Al2InZr (P4/mmm) | MACE-MPA-0 (machine-learned potential) (remark: without LO-TO splitting) | maximum zone-center phonon frequency (no LO-TO splitting) 267 cm^-1
ordered AgAlS1.5Te0.5 (C2) | PET-MAD-S 1.6 (machine-learned potential) (remark: without LO-TO splitting) | maximum zone-center phonon frequency (no LO-TO splitting) 421 cm^-1
Ag2Ta (P6_422) | PET-MAD-S 1.6 (machine-learned potential) (remark: without LO-TO splitting) | maximum zone-center phonon frequency (no LO-TO splitting) 177 cm^-1
CSi6Sn3 (Imm2) | PET-OMAD-S (machine-learned potential) (remark: without LO-TO splitting) | maximum zone-center phonon frequency (no LO-TO splitting) 491 cm^-1
WZr8 (I4/mmm) | DFT-r2SCAN (remark: without LO-TO splitting) | maximum zone-center phonon frequency (no LO-TO splitting) 184 cm^-1
AsP5Sc8Te2 (Immm) | SevenNet-l3i5 (machine-learned potential) (remark: without LO-TO splitting) | maximum zone-center phonon frequency (no LO-TO splitting) 316 cm^-1
AuHfMnRh (F-43m) | SOGGA11 (remark: without LO-TO splitting) | maximum zone-center phonon frequency (no LO-TO splitting) 165 cm^-1
C4H10N2O4 (P2_12_12_1), at 4 GPa | r2SCAN+D3(BJ) (remark: without LO-TO splitting) | maximum zone-center phonon frequency (no LO-TO splitting) 3586 cm^-1
GaO3Y (R3c) | MACE-MPA-0 (machine-learned potential) (remark: without LO-TO splitting) | maximum zone-center phonon frequency (no LO-TO splitting) 642 cm^-1
B1 beryllium monoxide | DFT (LDA) (remark: without LO-TO splitting) | maximum zone-center phonon frequency (no LO-TO splitting) 137 cm^-1 [measured: BeO (bromellite, P63mc): highest zone-centre phonon = 1097 cm⁻¹ (Raman)]
Al2Mg6Sr (P4/mmm) | vdW-DF-cx (remark: without LO-TO splitting) | maximum zone-center phonon frequency (no LO-TO splitting) 328 cm^-1
GaGeTa2 (P6_3/mmc) | PET-OMat-S (machine-learned potential) (remark: without LO-TO splitting) | maximum zone-center phonon frequency (no LO-TO splitting) 272 cm^-1
La2MgTe4 (R-3m) | PET-MAD-S 1.6+D3(BJ) (machine-learned potential) (remark: without LO-TO splitting) | maximum zone-center phonon frequency (no LO-TO splitting) 213 cm^-1
elemental silicon (Si) (C2/m), +1.2% biaxial strain in the (010) plane | DFT-PBEsol (remark: without LO-TO splitting) | maximum zone-center phonon frequency (no LO-TO splitting) 520 cm^-1 [measured: unstrained Si (diamond cubic, Fd-3m): highest zone-centre phonon = 520 cm⁻¹ (single crystal, micro-Raman)]
Cu9In4 (P-43m), at 5 GPa | DFT-r2SCAN (remark: without LO-TO splitting) | maximum zone-center phonon frequency (no LO-TO splitting) 248 cm^-1
Ni4Pt3 (R3) | PET-OMat-S (machine-learned potential) (remark: without LO-TO splitting) | maximum zone-center phonon frequency (no LO-TO splitting) 219 cm^-1
cubic Laves phase Au2Pb, -0.5% biaxial strain in the (001) plane | DFT-PBEsol (remark: without LO-TO splitting) | maximum zone-center phonon frequency (no LO-TO splitting) 187 cm^-1
MnAl2TiO6 (R3) | DFT-PBEsol (remark: not the ground state; without LO-TO splitting) | maximum zone-center phonon frequency (no LO-TO splitting) 686 cm^-1
Y3Zn2Ga (P-3m1) | HSEsol (remark: without LO-TO splitting) | maximum zone-center phonon frequency (no LO-TO splitting) 176 cm^-1
delta-tantalum(III) nitride | DFT-PBEsol (remark: without LO-TO splitting) | maximum zone-center phonon frequency (no LO-TO splitting) 410 cm^-1
GeHf3Si2Ta3 (P-62m) | DFT-PBEsol (remark: without LO-TO splitting) | maximum zone-center phonon frequency (no LO-TO splitting) 352 cm^-1
V3Zn2 (I4/mmm) | N12 (remark: without LO-TO splitting) | maximum zone-center phonon frequency (no LO-TO splitting) 286 cm^-1
Al3As7B2In2 (R3m) | PET-OMat-S (machine-learned potential) (remark: without LO-TO splitting) | maximum zone-center phonon frequency (no LO-TO splitting) 607 cm^-1
SnGeSe4 (P-42c) | DFT-r2SCAN (remark: without LO-TO splitting) | maximum zone-center phonon frequency (no LO-TO splitting) 306 cm^-1
Cs2O2Pd (Immm) | SevenNet-l3i5+D3(BJ) (machine-learned potential) (remark: without LO-TO splitting) | maximum zone-center phonon frequency (no LO-TO splitting) 431 cm^-1
CoRuAs2 (P21/m) | PET-OMat-S (machine-learned potential) (remark: without LO-TO splitting) | maximum zone-center phonon frequency (no LO-TO splitting) 278 cm^-1
CCa2Fe2Ge2 (C2/m) | PET-OMat-S (machine-learned potential) (remark: without LO-TO splitting) | maximum zone-center phonon frequency (no LO-TO splitting) 838 cm^-1
C7H9NO2S (P1) | PET-OMAD-S+D3(BJ) (machine-learned potential) (remark: without LO-TO splitting) | maximum zone-center phonon frequency (no LO-TO splitting) 3358 cm^-1
ordered CuBTe0.25S0.25Se1.5 (P1) | PET-OMAD-S (machine-learned potential) (remark: without LO-TO splitting) | maximum zone-center phonon frequency (no LO-TO splitting) 617 cm^-1
BrGeH3 (Cmc2_1) | MACE-MPA-0+D3(BJ) (machine-learned potential) (remark: doubtful: it relaxed to a cell whose proportions differ from the given one's by over 8%; without LO-TO splitting) | maximum zone-center phonon frequency (no LO-TO splitting) 2070 cm^-1
Ga4BAs2Sb3 (Imm2) | SevenNet-0+D3(BJ) (machine-learned potential) (remark: without LO-TO splitting) | maximum zone-center phonon frequency (no LO-TO splitting) 556 cm^-1
sodium tetrathioarsenate (Na3AsS4) (Pmn2_1) | PET-MAD-S 1.6 (machine-learned potential) (remark: without LO-TO splitting) | maximum zone-center phonon frequency (no LO-TO splitting) 414 cm^-1